Computed values

In the lab, LaNbO4 (C2/c) shows a bulk modulus of 111 GPa (high-pressure study to 3.3 GPa). Calculations on lanthanum niobate (I4_1/amd, No. 141) with MACE-MPA-0 (machine-learned potential) yield a bulk modulus of 102 GPa.
Calculations on C14H10Br2 (P2_1/c, No. 14) with HSE06+D3 yield a calculated VBM–CBM gap of 4.60 eV.
With SevenNet-0 (machine-learned potential), we obtain for ZrPt2Cu (I4/mmm) a lowest zone-center optical phonon frequency (negative if imaginary) of 85.55 cm⁻¹.
Calculations on WMoIr2Co4 (Amm2) with r2SCAN yield an electronic density of states near the Fermi level (within about 0.2 eV) of 0.487 states/eV per atom, a spin polarization ratio near the Fermi energy of 15.16 % and a maximum local spin moment of 1.275 Bohr magnetons.
Calculations on MoSi2-type Cr2Al (under uniaxial strain of +2% in the [100] direction) with WC yield an electronic density of states near the Fermi level (within about 0.2 eV) of 0.867 states/eV per atom and a Fermi-surface average of v_F of 2.686 10⁵ m/s.
With r2SCAN, we obtain for Ti2WP2 (P4/mbm, No. 127) a lowest zone-center optical phonon frequency (negative if imaginary) of 125.2 cm⁻¹.
With PBEsol, we obtain for zirconium monophosphide (P6_3/mmc, No. 194) (using the NpP cell parameters) an electronic density of states near the Fermi level (within about 0.2 eV) of 0.565 states/eV per atom and a Fermi-surface average of v_F of 4.272 10⁵ m/s.
With LDA+U, we obtain for Mg2InVO6 (R3, No. 146) an average electron effective mass of 1.12 m_0.
Calculations on Y2AuMg (Fm-3m, No. 225) with PET-MAD-S 1.6 (machine-learned potential) yield a Voigt–Reuss–Hill shear modulus of 22.82 GPa, a Young's modulus (Voigt–Reuss–Hill average) of 60.67 GPa, a C11 of 73.96 GPa, a C12 of 51.90 GPa, a C44 of 36.96 GPa and a ν (Hill average) of 0.329.
With r2SCAN, we obtain for HgCu5 (P-62m, No. 189) a V/N of 13.0 Å^3/atom.
Calculations on BaHgZn2 (R3m, No. 160) with PET-MAD-S 1.6 (machine-learned potential) yield a C44 of 14.91 GPa, a ν (Hill average) of 0.323, a polycrystalline longitudinal sound velocity of 2.903 km s⁻¹, a transverse wave speed c_T in a polycrystalline solid of 1.486 km s⁻¹ and a θ_D from elastic constants of 165.8 K.
Calculations on CrInTe4 (P2/m, No. 10) (under uniaxial strain of -4.5% in the [010] direction) with LDA yield an electronic density of states near the Fermi level (within about 0.4 eV) of 0.541 states/eV per atom and a maximum local spin moment of 2.402 Bohr magnetons.
With rMS-RPBEl, we obtain for Sn6CuTeSe (P-6) an electronic density of states near the Fermi level (within about 0.2 eV) of 0.469 states/eV per atom.
Calculations on NiZr4N5 (I4/m, No. 87) with optB88-vdW yield a net spin moment of 0.14 μ_B/atom.
Calculations on Cu2TlAlSe4 (I-42m, No. 121) with SevenNet-0 (machine-learned potential) (remark: without LO-TO splitting) yield a highest-frequency Γ mode without LO–TO splitting of 329 cm⁻¹.
Calculations on Al6C3N2 (R-3m, No. 166) (under uniaxial strain of +0.5% in the [1-100] direction) with TPSS yield a calculated VBM–CBM gap of 0.00 eV.
Calculations on C5H13Cl3N2Mg (P2_1, No. 4) with r2SCAN+D3(BJ) yield an average electron effective mass of 1.14 m_0.
With DD-r2SCANH, we obtain for gallium niobate (Pnc2, No. 30) a calculated min. direct gap of 5.244 eV.
In the lab, Zr5Al3 (I4/mcm) shows a formation enthalpy of -384 kJ/mol (Knudsen effusion). With PET-OMat-S (machine-learned potential), we obtain for Zr5Al3 (I4/mcm) a formation energy from the elements of -0.37 eV per atom.
Calculations on LaOs2Zn2C (P4/mmm, No. 123) with r2SCAN yield a length of lattice vector a of 4.106 Å, a unit cell dimension c of 5.668 Å, a density of 11.51 g/cc and a mean nearest-neighbour distance of 2.324 Å.
Experiment gives Y5Sn3 (P63/mcm) a formation enthalpy of -582.4 kJ/mol (calorimetry). With LAK, we obtain for Y5Sn3 (P63/mcm) (remark: doubtful: it includes the strain energy of another functional's geometry) a formation energy from the elements of -0.76 eV per atom.
Calculations on Au3AgIn3Sb2 (F222, No. 22) with vdW-DF-cx yield an electronic density of states near the Fermi level (within about 0.4 eV) of 0.334 states/eV per atom.
With r2SCAN, we obtain for ordered HfZr0.25Ti0.75O (Cm, No. 8) a minimum first-shell distance around O of 2.161 Å and a longest center-to-vertex distance in the O coordination polyhedron of 2.327 Å.
With r2SCAN, we obtain for Cu4Cd2HfSnS8 (Amm2, No. 38) (under uniaxial strain of +1.6% in the [100] direction) a ΔE vs. the undeformed cell of 1.139 meV atom⁻¹ and an axial stress under uniaxial loading (tensile positive) of 1.150 GPa.
Calculations on Ga2AlNSb2 (P3m1, No. 156) with BEEF-vdW yield a V/N of 24.2 Å^3/atom.
With r2SCAN+D3(BJ), we obtain for copper(I) hexafluoroantimonate (R-3, No. 148) a calculated VBM–CBM gap of 0.00 eV.
With HSE06, we obtain for RbBaHgBi (F-43m, No. 216) an average electron effective mass of 0.19 m_0.
Calculations on aluminium titanate (Pnnm, No. 58) (ε_biax = +3% in the (010) plane) with WC (remark: doubtful) yield a hole effective mass m_h* harmonically averaged over directions of 3.175 m_0.
Calculations on TeAsBr (C2/m) with r2SCAN+D3(BJ) yield a calculated VBM–CBM gap of 0.46 eV.
Calculations on Sr2Y2O2S3 (C2/m, No. 12) (using the Sr2Bi2O2S3 cell parameters) with r2SCAN (remark: doubtful) yield a hole effective mass m_h* harmonically averaged over directions of 0.697 m_0.
In experiments on unstrained AgF2 (alpha-AgF2, Pbca), the band gap is 2.2 eV (ceramic, spectroscopic ellipsometry). Calculations on silver difluoride (Cmce, No. 64) (under biaxial strain of +1.5% in the (010) plane, other dimensions fixed) with LDA yield a calculated VBM–CBM gap of 0.00 eV.
With r2SCAN, we obtain for Sr2ZnGa (R3m, No. 160) a density of 3.677 g/cc, a mean nearest-neighbour distance of 2.946 Å, a length of lattice vector a of 4.448 Å, a unit cell dimension c of 24.54 Å and a mean bond length between the Zn site and its 3 nearest neighbours of 2.568 Å.